According to r²SCAN, BaSr2Sn3O9 (space group P-3m1) (remark: doubtful: it includes the strain energy of another functional's geometry) has a formation energy of -2.5 eV per atom. At the LDA level, Pt2Mo-type VNi2 (space group Immm) shows a formation energy of -0.3 eV per atom. According to r²SCAN, PdNiGe2 (space group Pmn21) (remark: doubtful: it includes the strain energy of another functional's geometry) has a formation energy of -0.3 eV per atom. At the PET-OMat-S (machine-learned potential) level, 3C-SiC (space group F-43m) shows a formation energy of -0.3 eV per atom. In experiments on it, the formation enthalpy is -65.3 kJ/mol (cubic, beta, 298.15 K). According to PBEsol, Si5CGe4 (space group R3m) has a formation energy of 0.2 eV per atom. At the LDA level, zircon-type yttrium arsenate shows a formation energy of -2.6 eV per atom. At the PBE level, hafnium germanate (space group I41/a) (remark: doubtful: it includes the strain energy of another functional's geometry) shows a formation energy of -2.6 eV per atom. According to PBE, willemite-II silicon nitride (remark: doubtful: it includes the strain energy of another functional's geometry) has a formation energy of -0.9 eV per atom. Experiment gives Si3N4 (P63) a formation enthalpy of -828 kJ/mol (powder, 298.15 K, fluorine combustion calorimetry). According to r²SCAN+D3(BJ), ScCu2GaO4 (space group P-3m1) has a formation energy of -2.0 eV per atom. According to PET-OMat-S (machine-learned potential), SnSSe (space group P3m1) (remark: doubtful: it includes the strain energy of another functional's geometry) has a formation energy of -0.3 eV per atom. According to PBEsol, L12 AuCu3 (space group Pm-3m) has a formation energy of 0.0 eV per atom. Experimentally, AuCu3 (Pm-3m) has a formation enthalpy of -29 kJ/mol (320 K). According to LAK, aluminum antimonide (remark: doubtful: it includes the strain energy of another functional's geometry) has a formation energy of -0.2 eV per atom. As measured, it has a formation enthalpy of -50.4 kJ/mol, or -0.261 eV/atom (zincblende, 298.15 K). According to PBEsol, CsRbTiF6 (space group P3m1) has a formation energy of -3.3 eV per atom. At the PET-OMAD-S (machine-learned potential) level, W3S4Se2 (space group Cm) (remark: doubtful: it includes the strain energy of another functional's geometry) shows a formation energy of -0.8 eV per atom. According to SevenNet-0 (machine-learned potential), V4Fe4Bi3Sb (space group P-43m) has a formation energy of 0.2 eV per atom. At the PBEsol level, Mg3Zn2CdS3Se3 (space group P31m) shows a formation energy of -1.0 eV per atom. According to r²SCAN, VW2Si6 (space group C2/m) has a formation energy of -0.3 eV per atom. According to MACE-MPA-0 (machine-learned potential), cerium dioxide (space group I41/amd) has a formation energy of -3.5 eV per atom. When CeO2 (cerianite, Fm-3m) is measured, the formation enthalpy is -1089 kJ/mol (298.15 K). According to PBE+D3(BJ), Ta2SeS4 (space group C2/m) has a formation energy of -0.8 eV per atom. At the LDA level, NiCuAl (space group I4mm) (remark: doubtful: it includes the strain energy of another functional's geometry) shows a formation energy of -0.4 eV per atom. At the PBE level, ordered Si2.5Ge0.5N4 (space group I-4) (remark: doubtful) shows a formation energy of -0.8 eV per atom. According to LAK, SnAlInGeO6 (space group R3) (remark: doubtful: it includes the strain energy of another functional's geometry) has a formation energy of -2.0 eV per atom. According to LDA, Sc2Ge2S5 (space group P-3m1) (remark: doubtful: it includes the strain energy of another functional's geometry) has a formation energy of -1.3 eV per atom. At the LAK level, RbHInBP2O9 (space group P-1) (remark: doubtful: it includes the strain energy of another functional's geometry) shows a formation energy of -2.4 eV per atom. According to r²SCAN, CoNiSi2 (space group Pmc21) (remark: doubtful: it includes the strain energy of another functional's geometry) has a formation energy of -0.5 eV per atom. According to PBE, ordered Si0.5Ge0.5 (space group P-6m2) (remark: doubtful: it includes the strain energy of another functional's geometry) has a formation energy of 0.0 eV per atom. According to rev-vdW-DF2, a free-standing 2D crystal of ZrTi2SnS8 (space group P2) (1-layer slab) has a formation energy of -1.2 eV per atom. At the PBEsol level, Ag3In2BiO6 (space group C2/m) shows a formation energy of -1.0 eV per atom. According to MACE-MPA-0 (machine-learned potential), TiBiAl2O6 (space group R3) has a formation energy of -2.5 eV per atom. At the r²SCAN level, Ge2SbGaSe5 (space group P3m1) (remark: doubtful: it includes the strain energy of another functional's geometry) shows a formation energy of -0.2 eV per atom. According to vdW-DF-cx, Cu2CdSnO4 (space group C2/m) has a formation energy of -1.1 eV per atom. At the SevenNet-0 (machine-learned potential) level, Y3GaO6 (space group R3) shows a formation energy of -3.1 eV per atom.